Computed values

Within hybrid DFT (HSE06), tetragonal Be₂TeSe in P4₁2₁2, #92 is found to have a calculated energy band gap of 3.05 eV.
monoclinic MgNiO₃ in C2/m, #12 was studied in hybrid DFT (HSE06), where its calculated energy band gap equals 2.82 eV.
Within DFT (PBEsol), hexagonal TiW₂C₃ in P6₃/mmc, #194 is found to have a calculated energy band gap of 0.00 eV.
triclinic Sr₃₂Ge₈N₃₁H in P1, #1 was studied in r2SCANh, where its calculated energy band gap equals 1.46 eV.
triclinic TlAg₁₆Ga₇B₈O₃₂ in P1, #1 was studied in r2SCANh, where its calculated energy band gap equals 1.45 eV.
cubic Ba₂AlTaO₆ (barium aluminum tantalate) in Fm3̄m, #225 was studied in hybrid DFT (HSE06), where its calculated energy band gap equals 5.24 eV.
Within an optimally tuned hybrid, monoclinic Tb₂Ge₂O₇ (terbium pyrogermanate) in C2/m, #12 (remark: 4f levels left out) is found to have a calculated energy band gap of 7.14 eV.
Cs3RbTlAl3S8 in C2 was studied in hybrid DFT (HSE06), where its calculated energy band gap equals 3.11 eV.
orthorhombic EuHfS₃ in Pnma, #62 was studied in hybrid DFT (HSE06), where its calculated energy band gap equals 1.22 eV.
trigonal Ca₂MnZr₃O₉ in P3̄, #147 was studied in DFT (r2SCAN), where its calculated energy band gap equals 3.32 eV.
Within r2SCAN+rVV10, monoclinic AgPS₃ in C2/m, #12 is found to have a calculated energy band gap of 1.58 eV.
Within DFT (r2SCAN), cubic Y₂CoRu in Fm3̄m, #225 is found to have a calculated energy band gap of 0.00 eV.
trigonal Ta₂ZnN in P3̄m1, #164 was studied in DFT (r2SCAN), where its calculated energy band gap equals 0.00 eV.
tetragonal NiCr₇N₈ in P4/mmm, #123 was studied in DFT (r2SCAN), where its calculated energy band gap equals 0.00 eV.
tetragonal ZnBe₄O₅ in I4̄, #82 was studied in hybrid DFT (HSE06), where its calculated energy band gap equals 6.89 eV.
Within hybrid DFT (HSE06), monoclinic Y₄C₇ in P2₁/c, #14 is found to have a calculated energy band gap of 0.27 eV.
Within hybrid DFT (HSE06), cubic MgO (magnesia) in Fm3̄m, #225 is found to have a calculated energy band gap of 6.54 eV. In experiments on MgO (Fm-3m), the band gap is 7.8 eV (direct).
monoclinic MnSb2S4 in C2/m was studied in hybrid DFT (HSE06), where its calculated energy band gap equals 1.82 eV. Measurements on MnSb2S4 (phase not stated) find a band gap of 1.0 eV (600 to 750 K, thermal gap, electrical conductivity).
orthorhombic ZnBe₂Te₃ in Cmc2₁, #36 was studied in hybrid DFT (HSE06), where its calculated energy band gap equals 2.74 eV.
hexagonal MgZn₂O₃ in P6₃mc, #186 was studied in hybrid DFT (HSE06), where its calculated energy band gap equals 3.12 eV. Experiment gives MgZn2O3 (alloy, P63mc) a band gap of 3.99 eV (film, optical transmission).
Within GW (G₀W₀@r2SCAN), tetragonal MgZnBe₂Te₄ in I4̄, #82 (start: r²SCAN) is found to have a calculated energy band gap of 3.39 eV.
tetragonal TiO₂ (titania) in I4/mmm, #139 was studied in hybrid DFT (HSE06), where its calculated energy band gap equals 3.11 eV. When TiO2 (anatase, I41/amd) is measured, the band gap is 3.2 eV (bulk).
Ba6Ru3O14 in P3 was studied in DFT (r2SCAN), where its calculated energy band gap equals 0.00 eV.
hexagonal Al₂(TeO₃)₃ in P6₃/m, #176 was studied in DFT (r2SCAN), where its calculated energy band gap equals 4.41 eV.